Computed values

Formula & Symmetry & System & Functional & Remark & Result & observed \\
\hline
SmCo2Ge2 (samarium cobalt germanide) & I4/mmm & (001) in-plane biaxial strain of -2.4% & PBEsol & - & V/N 15.5 Å3/atom & - \\
W$_{4}$GaSe$_{8}$ & #216 & - & SevenNet-l3i5 (machine-learned potential) & without LO-TO splitting & maximum zone-center phonon frequency (no LO-TO splitting) 281 cm⁻¹ & - \\
BiTeI & - & 2D form, +2% biaxial strain in its plane & PBEsol & - & wavenumber of the lowest-lying optical phonon at the Brillouin zone centre (negative if imaginary) 65.09 cm⁻¹ & - \\
YAl$_{4}$BN$_{6}$ & #156 & - & PBEsol & - & V/N 10.8 Å3/atom & - \\
Ge$_{6}$SeTe$_{5}$ & #8 & +1% biaxial strain in the (001) plane & r²SCAN & - & electron effective mass 0.24 m_0 & - \\
α-V2O5 & Pmmn & -3.6% biaxial strain in the (001) plane & B3LYP & - & calculated energy gap 3.78 eV & unstrained V2O5 (Pmmn): optical gap = 2.31 eV (powder, diffuse reflectance) \\
Hg2Cd5S6Te & R3m & - & Stillinger-Weber (force field) & - & V/N 26.1 Å3/atom & - \\
TiSi2-type TiGe$_{2}$ & - & - & optB88-vdW & - & electronic density of states near the Fermi level (within about 0.2 eV) 0.379 states/eV per atom & - \\
ordered PbS$_{0.2}$Se$_{0.2}$Te$_{0.6}$ & #107 & -1.6% uniaxial strain along [001] & PBE & - & strain energy per atom 2.139 meV per atom; axial stress under uniaxial loading (tensile positive) -1.478 GPa & - \\
beta-Si$_{3}$N$_{4}$ & - & +1.5% shear strain between [11-20] and [1-100] & PBE & - & electron effective mass 0.50 m_0 & Si3N4 (amorphous): electron mass = 0.5 m_e (film, approximate value) \\
TaMo$_{3}$S$_{8}$ & #187 & - & optB88-vdW & - & V/N 18.8 Å3/atom & - \\
CaGeS2 & R-3m & - & PBE & - & heat of formation -1.14 eV per atom & - \\